Simulation summary

Calculations on TiSiO4 in Cmmm (under 5 GPa) with PET-OMAD-S (machine-learned potential) yield an average lattice thermal conductivity at 300 K of 31.41 W/m-K and a directionally averaged lattice thermal conductivity at 300 K without isotope scattering of 31.75 W/m-K.

Calculations on RbLaS2 in P-3m1 with PET-OMAD-S (machine-learned potential) yield an average lattice thermal conductivity at 300 K of 2.124 W/m-K, a κ_L (⊥ c, 300 K) of 2.512 W/m-K, a phonon thermal conductivity along the c-axis at 300 K of 1.348 W/m-K and a directionally averaged lattice thermal conductivity at 300 K without isotope scattering of 2.128 W/m-K.

With PBEsol, we obtain for ordered HgTe0.5Se0.5 in P-4m2 (remark: metallic, and in good metals electrons carry most of the heat; the lattice part leaves out scattering by electrons, so may be too high) an average lattice thermal conductivity at 300 K of 0.724 W/m-K, a phonon thermal conductivity along the c-axis at 300 K of 0.669 W/m-K and a directionally averaged lattice thermal conductivity at 300 K without isotope scattering of 0.726 W/m-K.

With PBEsol, we obtain for ordered Al0.5Ga0.5N in P4/mmm an average lattice thermal conductivity at 300 K of 25.43 W/m-K, a κ_L (⊥ c, 300 K) of 27.13 W/m-K, a phonon thermal conductivity along the c-axis at 300 K of 22.04 W/m-K and a directionally averaged lattice thermal conductivity at 300 K without isotope scattering of 25.58 W/m-K.

With PET-MAD-S 1.6+D3(BJ) (machine-learned potential), we obtain for trigonal Se in P3121 (under 4 GPa) an average lattice thermal conductivity at 300 K of 4.575 W/m-K, a κ_L (⊥ c, 300 K) of 2.979 W/m-K, a phonon thermal conductivity along the c-axis at 300 K of 7.767 W/m-K and a directionally averaged lattice thermal conductivity at 300 K without isotope scattering of 4.675 W/m-K. When Se (P3121) at ambient pressure is measured, the thermal conductivity is 2.04 W/(m K) (300 K). When Se (gray (trigonal), P3121) at ambient pressure is measured, the thermal conductivity is 1.31 W/(m K) (in the basal plane, 298 K). When Se (gray, P3121) at ambient pressure is measured, the thermal conductivity is 4.52 W/(m K) (along c, 300 K).

With PET-MAD-S 1.6 (machine-learned potential), we obtain for perovskite KMgF3 an average lattice thermal conductivity at 300 K of 7.912 W/m-K and a directionally averaged lattice thermal conductivity at 300 K without isotope scattering of 7.985 W/m-K. When it is measured, the thermal conductivity is 10 W/(m K) (295 K).

With PET-OMat-S (machine-learned potential), we obtain for CdS in Pmmn an average lattice thermal conductivity at 300 K of 3.732 W/m-K and a directionally averaged lattice thermal conductivity at 300 K without isotope scattering of 3.779 W/m-K. Measurements on CdS (P63mc) find a thermal conductivity of 15.9 W/(m K) (287 K).

Calculations on Ga5AlP6 in P31m with PET-OMat-S+D3(BJ) (machine-learned potential) yield an average lattice thermal conductivity at 300 K of 63.64 W/m-K, a κ_L (⊥ c, 300 K) of 64.99 W/m-K, a phonon thermal conductivity along the c-axis at 300 K of 60.93 W/m-K and a directionally averaged lattice thermal conductivity at 300 K without isotope scattering of 65.97 W/m-K.

With PET-OMat-S (machine-learned potential), we obtain for MgF2 in Pa-3 (under 4 GPa) an average lattice thermal conductivity at 300 K of 10.01 W/m-K and a directionally averaged lattice thermal conductivity at 300 K without isotope scattering of 10.11 W/m-K. Experiment gives MgF2 (P42/mnm) at ambient pressure a thermal conductivity of 14.7 W/(m K) (polycrystal, hot-pressed).

Calculations on ordered Cd0.25Hg0.75Se in P-43m with r2SCAN yield an average lattice thermal conductivity at 300 K of 0.597 W/m-K and a directionally averaged lattice thermal conductivity at 300 K without isotope scattering of 0.598 W/m-K.

Calculations on BiSF in P63mc with PET-MAD-S 1.6 (machine-learned potential) yield an average lattice thermal conductivity at 300 K of 2.506 W/m-K, a κ_L (⊥ c, 300 K) of 3.261 W/m-K, a phonon thermal conductivity along the c-axis at 300 K of 0.996 W/m-K and a directionally averaged lattice thermal conductivity at 300 K without isotope scattering of 2.507 W/m-K.

Calculations on scheelite-type PbMoO4 with PET-MAD-S 1.6 (machine-learned potential) yield an average lattice thermal conductivity at 300 K of 1.224 W/m-K, a κ_L (⊥ c, 300 K) of 1.306 W/m-K, a phonon thermal conductivity along the c-axis at 300 K of 1.060 W/m-K and a directionally averaged lattice thermal conductivity at 300 K without isotope scattering of 1.227 W/m-K. When PbMoO4 (I41/a) is measured, the thermal conductivity is 1.5 W/(m K) (same along a and c), the thermal conductivity is 1.5 W/(m K) (scheelite, single crystal, 298 K) and the thermal conductivity is 1.5 W/(m K) (along c).

Calculations on ordered Mg0.75Cd0.25Se in R-3m with PET-OMAD-S (machine-learned potential) yield an average lattice thermal conductivity at 300 K of 2.006 W/m-K, a κ_L (⊥ c, 300 K) of 2.025 W/m-K, a phonon thermal conductivity along the c-axis at 300 K of 1.971 W/m-K and a directionally averaged lattice thermal conductivity at 300 K without isotope scattering of 2.025 W/m-K.

Calculations on Mg6TeS5 in P31m with r2SCAN yield an average lattice thermal conductivity at 300 K of 10.65 W/m-K, a κ_L (⊥ c, 300 K) of 10.21 W/m-K, a phonon thermal conductivity along the c-axis at 300 K of 11.52 W/m-K and a directionally averaged lattice thermal conductivity at 300 K without isotope scattering of 11.10 W/m-K.

Calculations on CaMg2N2 in P-3m1 with PBEsol yield an average lattice thermal conductivity at 300 K of 14.01 W/m-K, a κ_L (⊥ c, 300 K) of 14.97 W/m-K, a phonon thermal conductivity along the c-axis at 300 K of 12.09 W/m-K and a directionally averaged lattice thermal conductivity at 300 K without isotope scattering of 14.37 W/m-K.

With PET-OMat-S+D3(BJ) (machine-learned potential), we obtain for CaTe in P63/mmc (+1.5% uniaxial strain along [1-100]) an average lattice thermal conductivity at 300 K of 5.441 W/m-K, a κ_L (⊥ c, 300 K) of 5.033 W/m-K, a phonon thermal conductivity along the c-axis at 300 K of 6.257 W/m-K and a directionally averaged lattice thermal conductivity at 300 K without isotope scattering of 5.615 W/m-K.

With PET-OMAD-S+D3(BJ) (machine-learned potential), we obtain for ordered GaAs0.5Sb0.5 in P-4m2 an average lattice thermal conductivity at 300 K of 15.71 W/m-K, a κ_L (⊥ c, 300 K) of 16.63 W/m-K, a phonon thermal conductivity along the c-axis at 300 K of 13.85 W/m-K and a directionally averaged lattice thermal conductivity at 300 K without isotope scattering of 15.96 W/m-K.

Calculations on B3As2Sb in I-4m2 with PET-OMAD-S (machine-learned potential) yield an average lattice thermal conductivity at 300 K of 207.1 W/m-K, a κ_L (⊥ c, 300 K) of 248.8 W/m-K and a directionally averaged lattice thermal conductivity at 300 K without isotope scattering of 232.0 W/m-K.

Calculations on zinc-blende BN (sheared by +1.5% between the [110] and [001] axes) with PET-OMat-S+D3(BJ) (machine-learned potential) yield an average lattice thermal conductivity at 300 K of 792.1 W/m-K and a directionally averaged lattice thermal conductivity at 300 K without isotope scattering of 1636 W/m-K. Measurements on unstrained BN (zincblende, F-43m) find a thermal conductivity of 7.4 W/(cm K).

Calculations on Hg2AgInSe4 in I-42m with r2SCAN (remark: doubtful) yield an average lattice thermal conductivity at 300 K of 0.545 W/m-K, a κ_L (⊥ c, 300 K) of 0.577 W/m-K, a phonon thermal conductivity along the c-axis at 300 K of 0.480 W/m-K and a directionally averaged lattice thermal conductivity at 300 K without isotope scattering of 0.546 W/m-K.

Calculations on zircon-type ScVO4 with r2SCAN yield an average lattice thermal conductivity at 300 K of 4.325 W/m-K, a κ_L (⊥ c, 300 K) of 4.433 W/m-K, a phonon thermal conductivity along the c-axis at 300 K of 4.109 W/m-K and a directionally averaged lattice thermal conductivity at 300 K without isotope scattering of 4.329 W/m-K.

Calculations on KSbS2 in C2/c (-0.75% uniaxial strain along [010]) with PET-MAD-S 1.6+D3(BJ) (machine-learned potential) yield an average lattice thermal conductivity at 300 K of 1.597 W/m-K and a directionally averaged lattice thermal conductivity at 300 K without isotope scattering of 1.602 W/m-K. Experiment gives unstrained KSbS2 (C2/c) a thermal conductivity of 1.58 W/(m K) (300 K).

Calculations on MgAg2SnTe4 in I-42m with PET-OMAD-S (machine-learned potential) yield an average lattice thermal conductivity at 300 K of 1.283 W/m-K, a κ_L (⊥ c, 300 K) of 1.344 W/m-K, a phonon thermal conductivity along the c-axis at 300 K of 1.161 W/m-K and a directionally averaged lattice thermal conductivity at 300 K without isotope scattering of 1.292 W/m-K.

With PBEsol, we obtain for Cu3SbSe4 in P-43m (remark: doubtful; metallic, and in good metals electrons carry most of the heat; the lattice part leaves out scattering by electrons, so may be too high) an average lattice thermal conductivity at 300 K of 4.432 W/m-K and a directionally averaged lattice thermal conductivity at 300 K without isotope scattering of 4.466 W/m-K. Measurements on Cu3SbSe4 (I-42m) find a thermal conductivity of 3.11 W/(m K) (300 K, total).